Simulation summary

B2 HgCa by DFT-PBEsol (remark: without LO-TO splitting) => highest-frequency Γ mode without LO–TO splitting 134 cm⁻¹
trigonal Te (P3$_{1}$21) by DFT-PBE (remark: without LO-TO splitting) => highest-frequency Γ mode without LO–TO splitting 130 cm⁻¹; vs expt.: highest zone-centre phonon 140 cm⁻¹ (trigonal, 300 K, Raman scattering)
Ag$_{3}$ScC (Pm$\bar{3}$m) by MACE-MPA-0 (machine-learned potential) (remark: without LO-TO splitting) => highest-frequency Γ mode without LO–TO splitting 374 cm⁻¹
4H-SiC (P63mc), at 10 GPa by PBEsol+D3(BJ) (remark: without LO-TO splitting) => highest-frequency Γ mode without LO–TO splitting 966 cm⁻¹; vs expt.: SiC (3-layer polytype, F-43m) at ambient pressure: highest zone-centre phonon 795 cm⁻¹ (Raman)
GaAlN2 (R3m) by DFT-PBE (remark: without LO-TO splitting) => highest-frequency Γ mode without LO–TO splitting 691 cm⁻¹
ordered Cd$_{0.5}$Zn$_{0.5}$Te (P$\bar{4}$m2) by r2SCAN+D3(BJ)-ATM (remark: without LO-TO splitting) => highest-frequency Γ mode without LO–TO splitting 171 cm⁻¹
beta-H$_{2}$CdO$_{2}$, -2.4% biaxial strain in the (0001) plane by r2SCAN+D4 (remark: without LO-TO splitting) => highest-frequency Γ mode without LO–TO splitting 3783 cm⁻¹; vs expt.: unstrained H2CdO2 (P-3m1): highest zone-centre phonon 3607 cm⁻¹ (powder, infrared absorption)
WSMoO9 (P2/m) by PET-OMat-S (machine-learned potential) (remark: without LO-TO splitting) => highest-frequency Γ mode without LO–TO splitting 884 cm⁻¹
Ge$_{2}$Sc$_{2}$Te$_{5}$ (P$\bar{3}$m1), +2.4% biaxial strain in the (0001) plane, other dimensions held by rVV10 (remark: without LO-TO splitting) => highest-frequency Γ mode without LO–TO splitting 213 cm⁻¹
Sc$_{4}$C$_{3}$ (R$\bar{3}$m) by DFT (LDA) (remark: without LO-TO splitting) => highest-frequency Γ mode without LO–TO splitting 619 cm⁻¹
AlCu$_{2}$Pt (R$\bar{3}$m) by EAM (force field) (remark: doubtful: it relaxed to a cell whose proportions differ from the given one's by over 8%; without LO-TO splitting) => highest-frequency Γ mode without LO–TO splitting 277 cm⁻¹
CrWO$_{6}$ (P4/mmm) by PET-OMat-S (machine-learned potential) (remark: without LO-TO splitting) => highest-frequency Γ mode without LO–TO splitting 692 cm⁻¹
Pt$_{2}$Mg (Fd$\bar{3}$m) by DFT-PBE (remark: without LO-TO splitting) => highest-frequency Γ mode without LO–TO splitting 255 cm⁻¹
MoNbN$_{2}$ (P$\bar{3}$m1) by DFT-PBE (remark: without LO-TO splitting) => highest-frequency Γ mode without LO–TO splitting 581 cm⁻¹
L10 ZnPt, -0.5% biaxial strain in the (001) plane by DFT-PBE (remark: without LO-TO splitting) => highest-frequency Γ mode without LO–TO splitting 193 cm⁻¹
ordered In$_{0.5}$Ga$_{0.5}$N (P3m1), +2.4% uniaxial strain along [0001] by PET-OMAD-S+D3(BJ) (machine-learned potential) (remark: without LO-TO splitting) => highest-frequency Γ mode without LO–TO splitting 639 cm⁻¹